We ran HSEsol on Ga3PAsSb (Imm2) and found that its computed band gap is 1.16 eV.
We ran r2SCAN+rVV10 on orthorhombic SbSI (Pnma) and found that its computed band gap is 1.82 eV. In experiments on SbSI (Pnma), the optical gap is 1.95 eV (paraelectric, 300 K, optical absorption edge).
When the (100) surface of KAlF4 (I-4m2) (14.6 Å film) is calculated with PBE+D3(BJ), the computed band gap is 6.30 eV.
We ran DFT-PBE on hexagonal SrTiTe3 (P63/mmc) and found that its computed band gap is 0.00 eV.
When MgMn6Ge6 (P6/mmm) is calculated with r2SCAN+rVV10, the computed band gap is 0.00 eV.
When hexagonal SiO2 (P6222) is calculated with revPBE, the computed band gap is 5.86 eV. Experimentally, SiO2 (phase not stated) has a band gap of 8.6 eV.
When orthorhombic Ga2AlSb3 (100) (Imm2) (8.7 Å film) is calculated with DFT (r2SCAN), the computed band gap is 0.92 eV.
When monoclinic CdSbS2Br (010) (C2/m) (5.9 Å film) is calculated with DFT-PBEsol, the computed band gap is 0.99 eV.
We ran optB88-vdW on a 2D form of trigonal TiS2 (P-3m1) (3 layers) and found that its computed band gap is 0.00 eV. As measured, TiS2 (P-3m1) has a band gap of 1.0 eV (film, 1 layer, ARPES).
When orthorhombic ZrTiO4 (100) (Pmn21) (7.8 Å film) is calculated with hybrid DFT (HSE06), the computed band gap is 5.54 eV. When bulk ZrTiO4 (alloy, Pbcn) is measured, the band gap is 3.65 eV (diffuse reflectance at room temperature).
We ran HSE06@PBE on monoclinic CdMgZn2O4 (Pm) and found that its computed band gap is 2.41 eV.
We ran DFT-PBEsol on the (11-20) surface of Cd4As2S (P3m1) (4.4 Å film) and found that its computed band gap is 1.80 eV.
We ran HSE06@PBE on La2YNbO7 (Ama2) and found that its computed band gap is 4.87 eV.
When trigonal PtAsBr (P3m1) is calculated with optB88-vdW, the computed band gap is 0.00 eV.
We ran DFT (LDA) on rhombohedral AsSbSe2Te (R3m) (remark: doubtful) and found that its computed band gap is 0.24 eV.
We ran DFT-PBEsol on monoclinic SnGeSi8 (Cm) and found that its computed band gap is 0.00 eV.